Computed values

Within HSE, Be2AlN2Cl in P-6m2, No. 187 is found to have a computed smallest direct gap of 3.371 eV.
Within GGA-PBEsol, Hf4ZrN5 in R-3m, No. 166 (at 3 GPa) is found to have a lattice constant a of 3.173 Å, a lattice constant c of 38.89 Å, a density of 12.86 g/cm³, a mean distance to the nearest neighbour of 2.233 Å, a shortest distance from Zr to its first shell of neighbours of 2.281 Å and a longest distance from Zr to its first shell of neighbours of 2.281 Å.
PbGeSi2O8 in C2, No. 5 was studied in r²SCAN, where its volume equals 15 Å³/atom.
Ta2SiGe in Pmm2, No. 25 (+1.5% uniaxial strain along [010], other dimensions held) was studied in GGA-PBE, where its density of states within about 0.2 eV of the Fermi level equals 0.366 states/eV per atom and its mean Fermi velocity equals 6.805 10⁵ m/s.
In the lab, GaSb (cubic, F-43m) shows a Young's modulus of 76 GPa (298 K). In the lab, GaSb (phase not stated) shows a shear modulus of 34.2 GPa (isotropic average). Within PET-OMat-S (machine-learned potential), gallium antimonide in Immm, No. 71 is found to have a shear modulus (Hill average) of 28.28 GPa, a Young's modulus (Hill average) of 70.92 GPa and an energy relative to the wurtzite structure of 184.0 meV/atom.
HTT La2NiO4 was studied in GGA-PBEsol, where its energy of formation equals -2.7 eV/atom.
tritungsten carbide in Pnma, No. 62 was studied in r²SCAN, where its volume equals 13 Å³/atom.
double perovskite Cs2AgInF6 (+3% uniaxial strain along [001]) was studied in r²SCAN, where its computed band gap equals 2.5 eV.
Within PBE+U, Na2Fe3TaO8 in C2/m is found to have a largest spin moment on one atom of 4.290 μB.
CuInGeSe4 in I-4, No. 82 (+1% biaxial strain in the (001) plane) was studied in GGA-PBEsol, where its volume equals 25 Å³/atom.
Sc4O3S3 in P2/m, No. 10 (at 4 GPa) was studied in r²SCAN+D3(BJ), where its volume equals 15 Å³/atom.
Experimentally, unstrained Fe0.3333Co0.3333Ni0.3333 (alloy, Fm-3m) has a saturation moment per atom of 1.7 μB (5 K, SQUID magnetometry). FeCoNi in P2/m, No. 10 (+1.6% uniaxial strain along [001], other dimensions held) was studied in WC, where its net moment equals 1.6 μB/atom.
Cu3Co2Ni in P-3m1 was studied in PET-OMat-S (machine-learned potential), where its elastic constant C11 equals 295.1 GPa, its elastic constant C12 equals 126.2 GPa, its elastic constant C13 equals 77.25 GPa, its elastic constant C33 equals 347.9 GPa and its elastic constant C44 equals 39.15 GPa.
Within r²SCAN, GdPd3 in Pm-3m (-0.8% biaxial strain in the (110) plane) (remark: doubtful) is found to have a density of states within about 0.2 eV of the Fermi level of 0.337 states/eV per atom and a spin polarisation near the Fermi level of -1.35 %.
In experiments on unstrained BN (h-BN, P63/mmc), the band gap is 5.9 eV (approximate). Within HSE06@PBE, BN in Fmm2 (+2% uniaxial strain along [010], other dimensions held) is found to have a computed band gap of 4.7 eV.
Cu2GaAlO4 in P-3m1, No. 164 was studied in SevenNet-l3i5 (machine-learned potential), where its bulk modulus equals 164 GPa.